At the MACE-MPA-0 (machine-learned potential) level, Zr2Co [I4/mcm, No. 140] shows a volume of 18.5 Å³ per atom. Measurements on it find a volume of 18.62 Å³/atom (diffraction).
At the GGA-PBEsol level, rhombohedral KNbO3 [R3m] (-1% biaxial strain in the (0001) plane) shows a computed band gap Eg of 2.11 eV.
According to GGA-PBEsol, Cd2SnSiP4 [I-42m, No. 121] has a volume of 22.9 Å³ per atom.
According to r²SCAN, Cs2BaCd2Se4 [C2/m, No. 12] (+2.4% strain applied along the [100] axis) has a volume of 36.4 Å³ per atom.
According to r²SCAN, CsH2N [P1] has a lowest optical phonon frequency at Γ (imaginary shown as negative) of 123.1 cm⁻¹, a mean electronic dielectric constant ε∞ of 2.638 and a long-wavelength refractive index n∞ averaged over polarisation directions of 1.624.
According to r²SCAN, BaNi [P63/mmc, No. 194] has a density of 6.004 g/cm³, an average nearest-neighbour interatomic distance of 2.777 angstrom, a lattice parameter along the a axis of 5.161 angstrom, a c-axis length of 4.700 angstrom and an avg. NN distance at the Ni site (2 neighbors) of 2.350 angstrom.
At the PET-MAD-S 1.6 (machine-learned potential) level, HfIrCu [Cmcm, No. 63] shows a volume of 16.0 Å³ per atom.
According to HSE12s, LaHSe2 [P21/m, No. 11] (using the LaHS2 cell parameters) has a computed band gap Eg of 2.33 eV.